First-principles data

yttrium mononitride (YN) (space group P6_3/mmc) / WC / volume 16.8 Å³/atom; vs measured: YN (Fm-3m): volume 14.65 Å³/atom (diffraction)
InGaAl2O6 (space group R3), +2% [0001] uniaxial strain / r2SCAN / volume 9.9 Å³/atom
Sc2Ge2Te5 (space group P-3m1) / LDA / volume 27.1 Å³/atom
AgAsSe2 (space group R-3m) / SevenNet-l3i5 (machine-learned potential) / volume 22.0 Å³/atom; vs measured: volume 22.54 Å³/atom (diffraction)
γ-cuprous chloride, -0.75% equibiaxial strain in (110) / PBE / volume 19.8 Å³/atom; vs measured: unstrained CuCl (F-43m): volume 19.90 Å³/atom (diffraction)
PbAs2S2Te2 (space group R-3m) / LDA / volume 24.9 Å³/atom
cadmium hafnate (CdHfO3) (space group R32) / MACE-MPA-0+D3(BJ) (machine-learned potential) / volume 13.3 Å³/atom
Co3NiSi4 (space group R3), at a pressure of 4 GPa / PET-MAD-S 1.6 (machine-learned potential) / volume 10.4 Å³/atom
In2AlBN4 (space group P3m1), at a pressure of 8 GPa / PBEsol / volume 11.2 Å³/atom
delafossite AgAlO2 (space group R-3m) / PET-OMat-S (machine-learned potential) / volume 10.8 Å³/atom; vs measured: AgAlO2 (P63/mmc): volume 11.09 Å³/atom (diffraction)
Y2Ni8GaAl (space group Cmmm), +1% equibiaxial strain in (010) / PBEsol / volume 13.8 Å³/atom
Ir2Cu3Al3 (space group P-6m2) / PBE / volume 14.8 Å³/atom
HgZnTe2 (space group R3m) / MACE-MPA-0 (machine-learned potential) / volume 33.3 Å³/atom
Sc3AlO6 (space group Cm) / PBEsol / volume 11.2 Å³/atom
YAlN2 (space group P4/mmm), at a pressure of 3 GPa / LDA / volume 11.5 Å³/atom
copper aluminate spinel / CHGNet 0.3.0 (machine-learned potential) / volume 9.7 Å³/atom; vs measured: volume 9.33 Å³/atom (diffraction)
CSi4 (space group R-3m) / PET-OMAD-S (machine-learned potential) / volume 15.7 Å³/atom
Ge3Si3N8 (space group Pm), +0.75% equibiaxial strain in (001) / MACE-MPA-0+D3(BJ) (machine-learned potential) / volume 11.5 Å³/atom
WRuIr2O8 (space group Cmmm), -2% equibiaxial strain in (100) / PBE / volume 10.8 Å³/atom
ZrSiO4 (space group P21) / PBEsol / volume 10.0 Å³/atom; vs measured: ZrSiO4 (I41/amd): volume 10.95 Å³/atom (diffraction)
CsKAgInCl6 (space group P4_2/mmc) / PET-OMat-S (machine-learned potential) / volume 30.1 Å³/atom
Re4S5Se3 (space group Pm) / PBE+D3(BJ) / volume 18.1 Å³/atom
Y2ScInN4 (space group I-4m2), +1.5% equibiaxial strain in (001) / MACE-MPA-0 (machine-learned potential) / volume 13.8 Å³/atom
HfZr4C2O3 (space group R-3m) / SevenNet-0 (machine-learned potential) / volume 12.7 Å³/atom
Sc2AlIn3N6 (space group P1), at a pressure of 5 GPa / PBEsol / volume 13.8 Å³/atom
Hf2SnSiO8 (space group I-4m2), +1.5% equibiaxial strain in (001) / LAK / volume 12.3 Å³/atom
Co2Ni2As3P (space group Pmm2), at a pressure of 5 GPa / PBEsol / volume 12.8 Å³/atom
PdPtNi2 (space group P2/m) / EAM (force field) / volume 12.8 Å³/atom
SnSi6C7 (space group R3m), at a pressure of 2 GPa / PET-OMat-S (machine-learned potential) / volume 11.2 Å³/atom
Pb4SSeTe2 (space group Pmm2), +0.8% equibiaxial strain in (010) / PBE / volume 32.3 Å³/atom
La2ZnSnO6 (space group P4/mmm) / SevenNet-l3i5 (machine-learned potential) / volume 13.3 Å³/atom
AgCuAl3 (space group P3m1) / PBEsol / volume 16.0 Å³/atom